compound; space group; case; functional; remark; result; experiment
tetragonal La2PdZn4Ga3; No. 115; neutral interstitial Zn, 30-atom cell; BEEF-vdW; -; average DOS within approximately ±0.4 eV of the Fermi level 0.436 states/eV per atom; -
Ge7SiC4; P3m1; neutral Ge-on-C antisite (site 1 of 4), 36-atom cell; r2SCAN+SOC; -; average DOS within approximately ±0.4 eV of the Fermi level 0.163 states/eV per atom; -
KCaCl3; Cmcm; neutral Ca vacancy, 30-atom cell; r²SCAN; doubtful: the cell, or its vacuum, may be too small for this result; "mean radial shift ⟨Δr⟩ of the defect's first neighbours (negative if inward) 0.351 Å; maximum change in position of a host atom 0.633 Å"; -
monoclinic Au2Ag12In5; No. 12; (010) surface, 7.7 Å film; PBEsol; -; "mean distance to the closest neighbouring atom 2.773 Å; slab thickness between the outermost nuclei 6.696 Å; shortest nearest-neighbor distance 2.739 Å"; -
Tl4ZrTe4; C2/m; -; MACE-MPA-0 (machine-learned potential); doubtful: it relaxed to a cell whose proportions differ from the given one's by over 8%; frequency of the lowest Γ-point optical mode (negative values denote imaginary frequencies) 20.55 cm^-1; -
LaI3; Cmcm; -; r2SCAN+D4; -; formation energy per atom -2.05 eV/atom; formation enthalpy -673.9 kJ/mol (298.15 K, calorimetric data assessed by Cordfunke and Konings)
Nb4GeSe8; C2/m; sheet, 1 layer; r2SCAN+rVV10; -; "mean distance to the closest neighbouring atom 2.603 Å; separation of the outermost nuclei along the surface normal 10.44 Å; lattice constant a 3.489 Å; b 6.026 Å"; -
cubic Pd7Au; No. 225; Pt substitutional on Pd (next to 2 Au and 10 Pd), 1 in 28; PBEsol; -; substitution energy 0.00 eV; -
monoclinic PdPtNi2Si4; No. 6; -; r²SCAN; -; volume 13.5 Å³ per atom; -
monoclinic SrTlO2Br; No. 11; (010) surface, 4.4 Å film; HSE06; -; VBM depth below vacuum 6.72 eV; -
cubic VCr3Pt12; No. 229; -; LDA; -; "magneto-crystalline anisotropy energy per atom (positive values indicate an easy axis) 0.000 meV per atom; magnetocrystalline anisotropy energy density (positive for an easy axis) 0.000 MJ/m³; orbital moment of the most magnetic element 0.131 Bohr magnetons; enthalpy of mixing ΔH_mix from the Pm-3m end members VPt3 and CrPt3 -12.85 meV per atom; Poisson's ratio (Voigt–Reuss–Hill average) 0.306; longitudinal acoustic velocity (polycrystalline average) 4.960 km s⁻¹"; -
tetragonal InGa4As5; No. 119; -; PBEsol; -; frequency of the lowest Γ-point optical mode (negative values denote imaginary frequencies) 47.55 cm^-1; -